formula  space group  system  method  calculated direct band gap [eV]  measured
monoclinic ordered WSe0.25Te1.75  Pm  +2.4% uniaxial strain along [100], other dimensions held  LDA  0.770  -
Ga3Al3Sb2PAs3  Cm  -  evGW0@PBEsol  1.660  -
BaZrTi2O7  C2  -  DSH  6.963  -
trigonal Cd2ZnSe3  P3m1  -  LDA  0.380  Cd2ZnSe3 (alloy, P63mc): band gap = 1.99 eV (295 K, photoluminescence)
Ca2CdPBi  Cmc21  -0.75% uniaxial strain along [100]  evGW@r2SCAN  1.195  -
orthorhombic KAgO2  Pmmm  -  HSE12  3.333  -
Cd3CaO4  Cmmm  +1% biaxial strain in the (001) plane, other dimensions held  B1WC  1.310  -
tetragonal TeOBr4  I4/m  -  HSE06  1.029  -